Simulation summary

Ti2CdN (titanium cadmium nitride) (space group Cmcm) by GGA-PBEsol → bulk modulus 142 GPa
TiSiO4 (space group I-4m2) by PET-OMAD-S (machine-learned potential) → elastic Debye temperature 441.0 K
RbAgCdTe2 (space group I-4m2) by PET-MAD-S 1.6+D3(BJ) (machine-learned potential) → volume 31.3 Å³/atom
Pb2CdS3 (lead cadmium sulfide) (space group P-3m1) by GGA-PBEsol → calculated smallest direct gap 0.657 eV
Cu3Ni3Sn2 intermetallic (space group Fmmm), under biaxial strain of -1.5% in the (100) plane by r²SCAN → lowest optical phonon at the zone centre (negative if imaginary) 72.26 cm⁻¹
Fr2Li3IBr4 (space group Cm) by HSE → calculated band gap 4.58 eV
GaAl2N3 (gallium aluminum nitride) (space group P63mc), external pressure of 12 GPa by DFT-LDA → calculated smallest direct gap 3.669 eV; vs lab value: GaAl2N3 (alloy, P63mc): band gap 4.87 eV (film, optical transmittance and reflectance)
Hf2Mn3Ir intermetallic (space group R-3m) by HSE (remark: not the ground state; without LO-TO splitting) → top optical phonon 364 cm-1